Computed values

DFT (LDA) predicts that PbPt$_2$Ti$_2$Si (space group R3m) (remark: doubtful: it includes the strain energy of another functional's geometry) has a formation energy of -0.7 eV per atom.
DFT-r2SCAN gives AlSc$_2$N$_3$ (space group I4/mmm) (external pressure of 3 GPa) a volume of 10 Å³ per atom.
LDA+SOC predicts that FeHf$_4$ (space group I4/m) (external pressure of 6 GPa) has a density of states within about 0.2 eV of the Fermi level of 1.087 states/eV per atom and a largest spin moment on one atom of 0.022 μB.
WC predicts that AgTa$_2$ (space group P4/nmm) has a density of states within about 0.2 eV of the Fermi level of 0.650 states/eV per atom.
DFT-HSE06 gives spinel MgV2O4 (space group Fd-3m) (-0.8% uniaxial strain along [001]) (remark: not the ground state) a largest spin moment on one atom of 1.869 μB. Experiment gives MgV2O4 (Fd-3m) an ordered moment of 0.47 μB (for V, the component along c, at a low temperature, by neutron diffraction, on a single crystal).
DFT (LDA) predicts that BC8 elemental silicon (+1% biaxial strain in (111), no Poisson relaxation) has an energy relative to the unstrained cell of 2.363 meV/atom and a mean in-plane stress, positive in tension of 2.129 GPa.
DFT-HSE06 predicts that Al$_4$PAs$_2$Sb (space group Pmm2) has a calculated band gap of 1.3 eV.
PET-OMAD-S (machine-learned potential) predicts that Zn$_2$BeMgTe$_4$ (space group R3m) has a lowest optical phonon at the zone centre (negative if imaginary) of 32.12 cm⁻¹.
r²SCAN+D3(BJ) predicts that CO2 (space group R-3c) (at 1 GPa) has a calculated smallest direct gap of 7.527 eV.
DFT-r2SCAN gives SnCd$_2$SiP$_4$ (space group I-4) (same cell size and shape as Hg$_2$SnSiP$_4$) a mean distance to the nearest neighbour of 2.368 Å and a mean distance from the Cd site to its 4 nearest neighbours of 2.570 Å.
optB88-vdW predicts that BaSrSc2S6 (space group Cm) has a volume of 26 Å³ per atom.
SevenNet-l3i5 (machine-learned potential) gives AcCsF$_4$ (space group P4/mmm) (remark: without LO-TO splitting) a highest zone-center phonon frequency of 325 cm⁻¹.